| crystal | symmetry | case | functional | remark | result | lab value |
|---|---|---|---|---|---|---|
| beta-InSe | P63/mmc, no. 194 | two-dimensional crystal, 2-layer | PBE+D3(BJ) | - | cleaving energy 0.30 J/m2 | - |
| wurtzite GaN | - | Al substituting for Ga, 1 of 18 replaced | PET-OMat-S (machine-learned potential) | - | substitution energy E_sub -1.86 eV | - |
| FeAl | Pm-3m | (110) surface, 8.0 Å film | DFT (PBE) | doubtful: it includes the strain energy of another functional's geometry | E_surf 1.93 J/m2 | - |
| C4MoNbZr2 | C2/m, no. 12 | - | DFT (PBE) | without LO-TO splitting | highest-frequency Γ mode without LO–TO splitting 662 cm-1 | - |
| Al2As5In5Sb2 | R3m, no. 160 | - | r2SCAN meta-GGA | - | cell length a 4.330 Å; length of lattice vector c 74.26 Å | - |
| GaS | R-3m, no. 166 | two-dimensional crystal, 3-layer | DFT-LDA | - | VBM depth below vacuum 5.94 eV | GaS (P63/mmc): ionisation energy 6.5 eV (ultraviolet photoemission in ultrahigh vacuum) |
| BiTe2Tl | R-3m, no. 166 | (10-10)-oriented surface, film 7.9 angstroms in thickness | DFT (PBE) | - | electron affinity 4.35 eV | - |
| NaSbTe2 | R-3m, no. 166 | (11-20)-oriented surface, film 6.5 angstroms in thickness | DFT-LDA | - | electron affinity 4.47 eV | - |